First-principles data

Compound  Space group  Case  Functional  Remark  Result  experiment
ordered AlP₀.₂₅As₀.₇₅  R3m  -1% biaxial strain in the (0001) plane  PET-OMAD-S (machine-learned potential)  -  κl,avg (300 K) 42.29 W m⁻¹ K⁻¹; κL (⊥ c, 300 K) 46.86 W m⁻¹ K⁻¹; isotropic average of the lattice thermal conductivity tensor at room temperature in the absence of isotopic disorder 42.29 W m⁻¹ K⁻¹  -
Ag2InGaO4  R-3m  1 + 1 superlattice  r2SCAN  doubtful  κl,avg (300 K) 12.22 W m⁻¹ K⁻¹; phonon thermal conductivity along the c-axis at room temperature 12.32 W m⁻¹ K⁻¹; isotropic average of the lattice thermal conductivity tensor at room temperature in the absence of isotopic disorder 12.32 W m⁻¹ K⁻¹  -
ordered Mo₀.₅W₀.₅Te₂  P6̄m2  1 + 1 superlattice  r²SCAN+rVV10  -  κl,avg (300 K) 17.86 W m⁻¹ K⁻¹; κL (⊥ c, 300 K) 25.96 W m⁻¹ K⁻¹; isotropic average of the lattice thermal conductivity tensor at room temperature in the absence of isotopic disorder 18.74 W m⁻¹ K⁻¹  -
MgZrO3  R-3  -  PET-OMat-S (machine-learned potential)  -  κl,avg (300 K) 7.177 W m⁻¹ K⁻¹; κL (⊥ c, 300 K) 6.992 W m⁻¹ K⁻¹; phonon thermal conductivity along the c-axis at room temperature 7.546 W m⁻¹ K⁻¹; isotropic average of the lattice thermal conductivity tensor at room temperature in the absence of isotopic disorder 7.279 W m⁻¹ K⁻¹  -
Cd₃SeS₂  Cmc2₁  -  PET-OMat-S+D3(BJ) (machine-learned potential)  -  κl,avg (300 K) 5.849 W m⁻¹ K⁻¹; isotropic average of the lattice thermal conductivity tensor at room temperature in the absence of isotopic disorder 6.034 W m⁻¹ K⁻¹  -
PbGeSi₃  R3m  -  PBEsol  doubtful; metallic, and in good metals electrons carry most of the heat; the lattice part leaves out scattering by electrons, so may be too high  κl,avg (300 K) 9.760 W m⁻¹ K⁻¹; κL (⊥ c, 300 K) 13.25 W m⁻¹ K⁻¹; phonon thermal conductivity along the c-axis at room temperature 2.782 W m⁻¹ K⁻¹; isotropic average of the lattice thermal conductivity tensor at room temperature in the absence of isotopic disorder 10.33 W m⁻¹ K⁻¹  -
Cd2SeS  P3m1  4 + 4 superlattice  PBEsol  doubtful: the k-mesh, or the interpolation on it, may be too coarse  κl,avg (300 K) 5.237 W m⁻¹ K⁻¹; κL (⊥ c, 300 K) 5.598 W m⁻¹ K⁻¹; phonon thermal conductivity along the c-axis at room temperature 4.513 W m⁻¹ K⁻¹; isotropic average of the lattice thermal conductivity tensor at room temperature in the absence of isotopic disorder 5.375 W m⁻¹ K⁻¹  -
wurtzite BeO  P63mc  +3.6% shear strain between [11-20] and [0001]  PET-OMAD-S (machine-learned potential)  -  κl,avg (300 K) 313.9 W m⁻¹ K⁻¹; κL (⊥ c, 300 K) 315.8 W m⁻¹ K⁻¹; phonon thermal conductivity along the c-axis at room temperature 310.1 W m⁻¹ K⁻¹; isotropic average of the lattice thermal conductivity tensor at room temperature in the absence of isotopic disorder 319.9 W m⁻¹ K⁻¹  unstrained BeO (P63mc): thermal conductivity 220 W/(m K), thermal conductivity 270 W/(m K) (ceramic, 323 K, 99.5% BeO); unstrained BeO (bromellite, P63mc): thermal conductivity 370 W/(m K) (in the basal plane)
SrCu₂O₂  I4₁/amd  -  r2SCAN  -  κl,avg (300 K) 2.877 W m⁻¹ K⁻¹; κL (⊥ c, 300 K) 2.710 W m⁻¹ K⁻¹; phonon thermal conductivity along the c-axis at room temperature 3.212 W m⁻¹ K⁻¹; isotropic average of the lattice thermal conductivity tensor at room temperature in the absence of isotopic disorder 2.893 W m⁻¹ K⁻¹  -
MgZnO2  P3m1  1 + 1 superlattice  r2SCAN  -  κl,avg (300 K) 44.83 W m⁻¹ K⁻¹; κL (⊥ c, 300 K) 49.72 W m⁻¹ K⁻¹; phonon thermal conductivity along the c-axis at room temperature 35.03 W m⁻¹ K⁻¹; isotropic average of the lattice thermal conductivity tensor at room temperature in the absence of isotopic disorder 48.94 W m⁻¹ K⁻¹  -
ordered In₀.₂₅Al₀.₇₅As  P4̄3m  -1.6% uniaxial strain along [001]  PET-MAD-S 1.6 (machine-learned potential)  -  κl,avg (300 K) 27.94 W m⁻¹ K⁻¹; κL (⊥ c, 300 K) 28.36 W m⁻¹ K⁻¹; phonon thermal conductivity along the c-axis at room temperature 27.11 W m⁻¹ K⁻¹; isotropic average of the lattice thermal conductivity tensor at room temperature in the absence of isotopic disorder 28.01 W m⁻¹ K⁻¹  -
AlN (aluminium nitride)  P4₂/mnm  at 6 GPa  PET-OMat-S+D3(BJ) (machine-learned potential)  -  κl,avg (300 K) 233.5 W m⁻¹ K⁻¹; κL (⊥ c, 300 K) 199.5 W m⁻¹ K⁻¹; phonon thermal conductivity along the c-axis at room temperature 301.6 W m⁻¹ K⁻¹; isotropic average of the lattice thermal conductivity tensor at room temperature in the absence of isotopic disorder 233.8 W m⁻¹ K⁻¹  AlN (P63mc) at ambient pressure: thermal conductivity 170 W/(m K) (packaging ceramic), thermal conductivity 285 W/(m K) (300 K)
Ta2O5  Pmmn  -  r2SCAN  -  κl,avg (300 K) 12.46 W m⁻¹ K⁻¹; isotropic average of the lattice thermal conductivity tensor at room temperature in the absence of isotopic disorder 12.47 W m⁻¹ K⁻¹  Ta2O5 (phase not stated): thermal conductivity 0.2 W/(m K) (thin film coating, photothermal displacement)
Al₃P₂As  Imm2  -0.8% biaxial strain in the (001) plane  PET-OMAD-S (machine-learned potential)  -  κl,avg (300 K) 39.36 W m⁻¹ K⁻¹; isotropic average of the lattice thermal conductivity tensor at room temperature in the absence of isotopic disorder 39.36 W m⁻¹ K⁻¹  -
CrVO4-type indium(III) phosphate  -  -  PET-OMat-S+D3(BJ) (machine-learned potential)  -  κl,avg (300 K) 9.046 W m⁻¹ K⁻¹; isotropic average of the lattice thermal conductivity tensor at room temperature in the absence of isotopic disorder 9.056 W m⁻¹ K⁻¹  -
Ga₅AlAs₆  P3m1  -  PET-OMAD-S+D3(BJ) (machine-learned potential)  -  κl,avg (300 K) 23.89 W m⁻¹ K⁻¹; κL (⊥ c, 300 K) 26.13 W m⁻¹ K⁻¹; phonon thermal conductivity along the c-axis at room temperature 19.41 W m⁻¹ K⁻¹; isotropic average of the lattice thermal conductivity tensor at room temperature in the absence of isotopic disorder 24.20 W m⁻¹ K⁻¹  -
ordered Mg₀.₇₅Hg₀.₂₅S  P4̄3m  at 3 GPa  PET-MAD-S 1.6 (machine-learned potential)  -  κl,avg (300 K) 4.788 W m⁻¹ K⁻¹; isotropic average of the lattice thermal conductivity tensor at room temperature in the absence of isotopic disorder 4.880 W m⁻¹ K⁻¹  -
PbSiS₄  I4̄  -  PBEsol  doubtful: two programs disagree under PBEsol  κl,avg (300 K) 2.264 W m⁻¹ K⁻¹; κL (⊥ c, 300 K) 2.003 W m⁻¹ K⁻¹; isotropic average of the lattice thermal conductivity tensor at room temperature in the absence of isotopic disorder 2.275 W m⁻¹ K⁻¹  -
LaBi2O4Br  P4/mmm  -  PET-MAD-S 1.6 (machine-learned potential)  -  κl,avg (300 K) 4.577 W m⁻¹ K⁻¹; κL (⊥ c, 300 K) 6.513 W m⁻¹ K⁻¹; phonon thermal conductivity along the c-axis at room temperature 0.703 W m⁻¹ K⁻¹; isotropic average of the lattice thermal conductivity tensor at room temperature in the absence of isotopic disorder 4.588 W m⁻¹ K⁻¹  -
ZnTe (zinc telluride)  F4̄3m  at 2 GPa  PBEsol  doubtful  κl,avg (300 K) 21.95 W m⁻¹ K⁻¹; isotropic average of the lattice thermal conductivity tensor at room temperature in the absence of isotopic disorder 23.36 W m⁻¹ K⁻¹  ZnTe (F-43m) at ambient pressure: thermal conductivity 18 W/(m K) (300 K)
Ba₂HfO₄  I4/mmm  -  r2SCAN  -  κl,avg (300 K) 4.869 W m⁻¹ K⁻¹; κL (⊥ c, 300 K) 5.409 W m⁻¹ K⁻¹; phonon thermal conductivity along the c-axis at room temperature 3.788 W m⁻¹ K⁻¹; isotropic average of the lattice thermal conductivity tensor at room temperature in the absence of isotopic disorder 4.881 W m⁻¹ K⁻¹  -
Mg2ZnO3  P3m1  at 3 GPa  PET-OMat-S (machine-learned potential)  -  κl,avg (300 K) 32.47 W m⁻¹ K⁻¹; κL (⊥ c, 300 K) 40.30 W m⁻¹ K⁻¹; phonon thermal conductivity along the c-axis at room temperature 16.82 W m⁻¹ K⁻¹; isotropic average of the lattice thermal conductivity tensor at room temperature in the absence of isotopic disorder 35.14 W m⁻¹ K⁻¹  -
ScGa₂Cu₃O₆  C2/m  -  PET-MAD-S 1.6 (machine-learned potential)  -  κl,avg (300 K) 14.56 W m⁻¹ K⁻¹; isotropic average of the lattice thermal conductivity tensor at room temperature in the absence of isotopic disorder 14.71 W m⁻¹ K⁻¹  -
zinc-blende cadmium(II) oxide  -  -  r2SCAN  -  κl,avg (300 K) 16.63 W m⁻¹ K⁻¹; isotropic average of the lattice thermal conductivity tensor at room temperature in the absence of isotopic disorder 17.27 W m⁻¹ K⁻¹  -
ordered Cd₀.₂Hg₀.₈Te  I4̄m2  -  PBEsol  doubtful: two programs disagree under PBEsol  κl,avg (300 K) 1.377 W m⁻¹ K⁻¹; κL (⊥ c, 300 K) 1.473 W m⁻¹ K⁻¹; isotropic average of the lattice thermal conductivity tensor at room temperature in the absence of isotopic disorder 1.381 W m⁻¹ K⁻¹  -
chalcopyrite-type zinc silicon diphosphide  -  +1.6% uniaxial strain along [100]  PET-OMat-S (machine-learned potential)  -  κl,avg (300 K) 22.74 W m⁻¹ K⁻¹; κL (⊥ c, 300 K) 22.80 W m⁻¹ K⁻¹; phonon thermal conductivity along the c-axis at room temperature 22.63 W m⁻¹ K⁻¹; isotropic average of the lattice thermal conductivity tensor at room temperature in the absence of isotopic disorder 23.55 W m⁻¹ K⁻¹  -
1T-SnSe2  P-3m1  -  rVV10  doubtful: two programs disagree under rVV10  κl,avg (300 K) 3.826 W m⁻¹ K⁻¹; phonon thermal conductivity along the c-axis at room temperature 0.979 W m⁻¹ K⁻¹; isotropic average of the lattice thermal conductivity tensor at room temperature in the absence of isotopic disorder 3.874 W m⁻¹ K⁻¹  thermal conductivity 6.9 W/(m K) (single crystal, in the basal plane, 300 K, laser flash), thermal conductivity 0.9 W/(m K) (single crystal, along c, 300 K, laser flash)
Mg₃BN₃ (magnesium boronitride)  P4/mmm  +2.4% shear strain between [110] and [001]  PET-OMAD-S (machine-learned potential)  -  κl,avg (300 K) 14.50 W m⁻¹ K⁻¹; κL (⊥ c, 300 K) 16.25 W m⁻¹ K⁻¹; phonon thermal conductivity along the c-axis at room temperature 11.00 W m⁻¹ K⁻¹; isotropic average of the lattice thermal conductivity tensor at room temperature in the absence of isotopic disorder 15.07 W m⁻¹ K⁻¹  -
ZrSnS₄  P3̄m1  2 + 2 superlattice  r²SCAN+D3(BJ)  -  κl,avg (300 K) 9.675 W m⁻¹ K⁻¹; κL (⊥ c, 300 K) 13.85 W m⁻¹ K⁻¹; phonon thermal conductivity along the c-axis at room temperature 1.321 W m⁻¹ K⁻¹; isotropic average of the lattice thermal conductivity tensor at room temperature in the absence of isotopic disorder 9.886 W m⁻¹ K⁻¹  -
ZrGeO₄ (zirconium orthogermanate)  I4₁/amd  -  r2SCAN  -  κl,avg (300 K) 14.52 W m⁻¹ K⁻¹; κL (⊥ c, 300 K) 13.81 W m⁻¹ K⁻¹; phonon thermal conductivity along the c-axis at room temperature 15.96 W m⁻¹ K⁻¹; isotropic average of the lattice thermal conductivity tensor at room temperature in the absence of isotopic disorder 14.77 W m⁻¹ K⁻¹  -
NaInSe₂  R3m  -  r2SCAN  -  κl,avg (300 K) 1.887 W m⁻¹ K⁻¹; κL (⊥ c, 300 K) 2.296 W m⁻¹ K⁻¹; phonon thermal conductivity along the c-axis at room temperature 1.069 W m⁻¹ K⁻¹; isotropic average of the lattice thermal conductivity tensor at room temperature in the absence of isotopic disorder 1.894 W m⁻¹ K⁻¹  -
indium(III) antimonide-I  -  +1% biaxial strain in the (001) plane  PBEsol  -  κl,avg (300 K) 13.41 W m⁻¹ K⁻¹; κL (⊥ c, 300 K) 13.51 W m⁻¹ K⁻¹; phonon thermal conductivity along the c-axis at room temperature 13.20 W m⁻¹ K⁻¹; isotropic average of the lattice thermal conductivity tensor at room temperature in the absence of isotopic disorder 13.48 W m⁻¹ K⁻¹  InSb (F-43m): thermal conductivity 0.16 W/(cm K) (300 K, lattice part, n-type); unstrained InSb (F-43m): thermal conductivity 16 W/(m K) (300 K, lattice part), thermal conductivity 15.5 W/(m K) (lattice part)